Calculated properties

CV<sub>2</sub> [P-3m1], +1.2% strain applied along the [0001] axis
functional: r²SCAN
cell volume per atom: 11 A^3/atom
experimental value: unstrained CV2 (Pbcn): volume 10.99 Å³/atom (diffraction)

TiMoTaO<sub>6</sub> [P-31c], -1.5% strain applied along the [11-20] axis
functional: r²SCAN
c-axis lattice parameter: 8.960 Å
ρ<sub>calc</sub>: 6.915 g/cm3
mean nearest-neighbour distance: 1.985 Å
shortest center-to-vertex distance in the Ta coordination polyhedron: 1.981 Å
distance from Ta to its farthest first-shell neighbor: 1.991 Å
average strain perpendicular to the loading direction: 0.563 %

Ni<sub>4</sub>FeAl<sub>5</sub> [P4/mmm]
functional: MACE-MPA-0 (machine-learned potential)
elastic stiffness constant C<sub>44</sub>: 122.6 GPa
VRH Poisson's ratio: 0.298
polycrystalline longitudinal sound velocity: 6.871 km/s
polycrystalline transverse sound velocity: 3.687 km/s
elastic-constant Debye temperature T<sub>D</sub>: 536.5 K

MnPd<sub>5</sub>Ni<sub>6</sub> [Pmm2]
functional: vdW-DF2
near-Fermi-level density of states (DOS, window half-width ≈ 0.4 eV): 1.547 states/eV per atom
spin polarization ratio near the Fermi energy: -32.75 %
maximum spin magnetic moment on a single atom: 3.175 μ_B

Na<sub>5</sub>H<sub>4</sub>F [R-3m], +1% biaxial strain parallel to (0001), zero out-of-plane strain
functional: PBEsol
hole effective mass m<sub>h</sub>* harmonically averaged over directions: 2.135 mₑ
E(ε) − E(0): 0.402 meV atom⁻¹
mean in-plane stress σ<sub>∥</sub> (positive = tensile): 0.685 GPa

C18H10Cl2O2S2 [P-1], at 2 GPa
functional: rVV10
calculated lowest direct bandgap: 1.161 eV
experimental value: C18H10Cl2O2S2 (P-1) at ambient pressure: optical gap 2.08 eV (295 K, optical spectroscopy)

Mg2MnN3 [P-1], -3% uniaxial strain along [001], other dimensions held
functional: HSE06
remark: doubtful: the k-points may have missed a band edge, or a crossing of bands
calculated lowest direct bandgap: 2.092 eV

HfZr<sub>2</sub>SiO<sub>8</sub> [Immm]
functional: SevenNet-0+D3(BJ) (machine-learned potential)
Voigt–Reuss–Hill shear modulus: 81.87 GPa
isotropic Young's modulus in the Voigt–Reuss–Hill (VRH) scheme: 216.8 GPa
VRH Poisson's ratio: 0.324
polycrystalline longitudinal sound velocity: 7.143 km/s
polycrystalline transverse sound velocity: 3.646 km/s
elastic-constant Debye temperature T<sub>D</sub>: 537.0 K

WAl<sub>8</sub> [I4/mmm]
functional: r²SCAN
cell volume per atom: 16 A^3/atom

Co3Cu [Pmmn]
functional: PBEsol
near-Fermi-level density of states (DOS, window half-width ≈ 0.2 eV): 0.984 states/eV per atom
spin polarization ratio near the Fermi energy: -70.33 %
maximum spin magnetic moment on a single atom: 1.691 μ_B

LaYO<sub>3</sub> (lanthanum yttrium oxide) [Imma]
functional: MACE-MPA-0 (machine-learned potential)
enthalpy of formation: -3.6 eV per atom

SeS [P1]
functional: rev-vdW-DF2
remark: doubtful: it relaxed to a cell whose proportions differ from the given one's by over 8%
cell volume per atom: 24 A^3/atom

C5H8F4N2O [C2/c]
functional: r2SCAN+D3(BJ)
cell volume per atom: 9 A^3/atom
experimental value: volume 9.04 Å³/atom (93 K, diffraction)

Sr<sub>4</sub>Sn<sub>3</sub>O<sub>10</sub> [I4/mmm]
functional: r²SCAN
hole effective mass m<sub>h</sub>* harmonically averaged over directions: 1.270 mₑ

TiZr<sub>2</sub>S<sub>5</sub>Se [Cm], ε<sub>biax</sub> = -1.5% in the (001) plane
functional: PBE0
calculated band gap E<sub>g</sub>: 1.7 eV

ordered Mg<sub>0.4</sub>Zn<sub>0.6</sub>O [Imm2], ε<sub>biax</sub> = -4.5% in the (001) plane
functional: r²SCAN
E(ε) − E(0): 18.50 meV atom⁻¹
mean in-plane stress σ<sub>∥</sub> (positive = tensile): -5.802 GPa

Cs<sub>2</sub>WI<sub>6</sub> [Fm-3m]
functional: r²SCAN
VRH Poisson's ratio: 0.280
polycrystalline longitudinal sound velocity: 1.897 km/s
polycrystalline transverse sound velocity: 1.050 km/s
elastic-constant Debye temperature T<sub>D</sub>: 99.49 K

Fe<sub>2</sub>Co<sub>5</sub>Ni [I4/mmm]
functional: BEEF-vdW
cell volume per atom: 11 A^3/atom

Ni<sub>4</sub>InSn<sub>2</sub>Sb [I4/mmm]
functional: MACE-MPA-0 (machine-learned potential)
enthalpy of formation: 0.1 eV per atom

RbCoF3 [P4/mmm], on the lattice of KCoF3
functional: SCAN
remark: doubtful: the run may have ended in a false, metastable or unconverged electronic or spin state
near-Fermi-level density of states (DOS, window half-width ≈ 0.4 eV): 0.696 states/eV per atom
maximum spin magnetic moment on a single atom: 2.730 μ_B
experimental value: unstrained RbCoF3 (phase not stated): ordered moment 3 μB (for Co, 4.2 K)

Cs2LiOsC6N6 [Fm-3m]
functional: LDA
remark: doubtful: the smearing may have much effect on the result
magnetic moment per atom: 0.0 μB per atom

Co<sub>3</sub>Ni<sub>2</sub>Cu [C2/m]
functional: vdW-DF-cx
remark: doubtful: it includes the strain energy of another functional's geometry
enthalpy of formation: 0.0 eV per atom

Mo<sub>3</sub>Fe [Pm-3n]
functional: BEEF-vdW
remark: doubtful
spin polarization ratio near the Fermi energy: 19.94 %

PuCo3 [R-3m], +1% biaxial strain in the (0001) plane
functional: PBEsol
remark: doubtful
near-Fermi-level density of states (DOS, window half-width ≈ 0.4 eV): 2.005 states/eV per atom
spin polarization ratio near the Fermi energy: 72.75 %
maximum spin magnetic moment on a single atom: 4.574 μ_B
E(ε) − E(0): 2.218 meV atom⁻¹
mean in-plane stress σ<sub>∥</sub> (positive = tensile): 2.621 GPa